Simulation summary

## Au2InGa2 (space group P6_3/mmc)
r²SCAN results
lattice constant a: 4.234 angstrom
lattice parameter c: 13.01 angstrom
experimental value: a = 4.21, c = 12.986 Å (single crystal, 293 K, single-crystal X-ray diffraction)

## Al6In2Te2Se3S3 (space group P3m1)
PBE+D3(BJ)+SOC results
alloy formation enthalpy from the P3m1 parent compounds In8Te2Se3S3 and Al8Te2Se3S3: 24.59 meV/atom

## WMoS4 (space group Pmma), sheet, 1 layer
PBE+D3(BJ) results
mean distance to the closest neighbouring atom: 2.405 angstrom
z_max − z_min of the atomic positions: 3.145 angstrom
lattice constant a: 3.156 angstrom
unit-cell parameter b: 5.467 angstrom

## MgZnI4 (space group P2/m)
LDA (VWN) results
theoretical Eg^dir: 2.221 eV

## indium monoantimonide, thin (10-10)-oriented layer, approximately 12 Å thick, with As on the outermost Sb sites
r²SCAN results
IP: 5.01 eV

## CdZnSSe (11-20) (space group P3m1), 6.2 Å slab
PBEsol+D3(BJ) results
theoretical band gap Eg: 1.98 eV
experimental value: Cd0.5Zn0.5S0.5Se0.5 (wurtzite, P63mc): band gap = 2.43 eV (film, 300 K, optical transmission)

## Sn6Al2Si13Ge21 (space group P1), far pair
GGA-PBEsol results
theoretical HOMO-LUMO energy gap ΔEHL: 0.000 eV

## SiGe (space group Pmma), Al substituting for Si, 1 in 16
GGA-PBEsol results
lattice constant a: 3.936 angstrom
unit-cell parameter b: 3.943 angstrom
lattice parameter c: 5.569 angstrom
doped-site bond distance d_avg, averaged over the 4 nearest neighbours: 2.444 angstrom
relative change in mean atomic volume: 0.769 %

## LiNO3 (space group R-3c)
r²SCAN results
lattice constant a: 4.677 angstrom
lattice parameter c: 14.96 angstrom
experimental value: a = 4.692, c = 15.206 Å (calcite type (NaNO3 structure), hexagonal cell, 293 K)

## RbSn3 (0001) (space group P6_3/mmc), 5.4 Å slab
vdW-DF-cx results
IP: 3.24 eV

## SnGeO4 (001) (space group P-42_1m), 18.3 Å slab
PBE+D3(BJ) results
IP: 5.70 eV

## Hf3As2S3 (space group P-62m)
PET-OMAD-S (machine-learned potential) results
formation energy from the elements: -1.16 eV atom⁻¹

## WMoSe4 (space group C2/m), 2D form, 2-layer slab
HSE results
theoretical band gap Eg: 1.68 eV
experimental value: Mo0.5W0.5Se2 (monolayer, P63/mmc): optical gap = 1.63 eV (monolayer, 12 K, photoluminescence)

## NbMnP (010) (space group Pnma), 3.6 Å slab
DFT-LDA results
remark: doubtful: it includes the strain energy of another functional's geometry
γ_surf: 3.06 J/m²

## In2NP (11-20) (space group P3m1), 7.6 Å slab
GGA-PBEsol results
IP: 5.26 eV

## TiCuAl2 (space group P4/mmm)
rev-vdW-DF2 results
theoretical band gap Eg: 0.00 eV

## α-trisilicon tetranitride, point defect O_N (site 4 of 4), 1 of 16 replaced
vdW-DF2 results
remark: doubtful: it includes the strain energy of another functional's geometry
substitution energy E_sub: 1.58 eV

## Sr4Pt3AuAs4 (space group P6_3/mmc)
GGA-PBE results
volume: 24.6 Å3/atom

## PtAuSn8 (space group C2), neutral point defect Au_Sn (site 2 of 2), 30 atoms per supercell
vdW-DF results
average DOS within approximately ±0.4 eV of the Fermi level: 0.417 states/eV per atom

## diamond cubic elemental silicon, point defect Al_Si, 1 of 54 replaced
WC results
remark: doubtful
net spin magnetic moment per cell: 0.002 μB
largest local magnetic moment (spin contribution): 0.000 μB

## CaGa (space group Cmcm), point defect Sn_Ga, Sn doping level: 25%
GGA-PBEsol results
average DOS within approximately ±0.4 eV of the Fermi level: 0.558 states/eV per atom

## Cd2SSe (11-20) (space group R3m), 6.3 Å slab
GGA-PBEsol results
theoretical Eg^dir: 1.604 eV

## pyrite-type copper disulphide (001), 8.6 Å slab
PET-OMat-S (machine-learned potential) results
γ_surf: 0.15 J/m²

## CuPt-ordered InGaSb2, point defect Si_In, 1 of 7 replaced
RPBE results
remark: doubtful
substitution energy E_sub: 0.79 eV

## CdTeMoO6 (space group P-42_1m), 2D form, 2-layer slab
r2SCAN+rVV10 results
IP: 8.31 eV

## MgCdTe2 (space group R3m), (11-20) surface, 4.6 Å film
GGA-PBE results
EA: 3.31 eV

## Ru3Ni (space group Cmc2_1)
r²SCAN results
average DOS within approximately ±0.2 eV of the Fermi level: 1.036 states/eV per atom

## Ti2VCN2 (10-10) (space group P-3m1), 5.2 Å slab
GGA-PBE results
remark: doubtful
γ_surf: 2.57 J/m²

## Mg5ZnO6 (space group P2/m), point defect Sb_Zn, 1 of 4 replaced
GGA-PBE results
theoretical largest energy gap near the Fermi level: 2.292 eV
theoretical HOMO-LUMO energy gap ΔEHL: 0.000 eV

## La2HfTiO7 (space group Imma)
GGA-PBEsol results
remark: doubtful
CBM effective mass: 1.53 mₑ

## baddeleyite-type hafnium(IV) oxide (001), 7.8 Å slab
GGA-PBE results
γ_surf: 1.45 J/m²

## WZ aluminium arsenide, point defect Ge_As, 1 of 24 replaced
GGA-PBEsol results
lattice constant a: 4.005 angstrom
lattice parameter c: 6.588 angstrom
doped-site bond distance d_avg, averaged over the 4 nearest neighbours: 2.437 angstrom
relative change in mean atomic volume: 0.215 %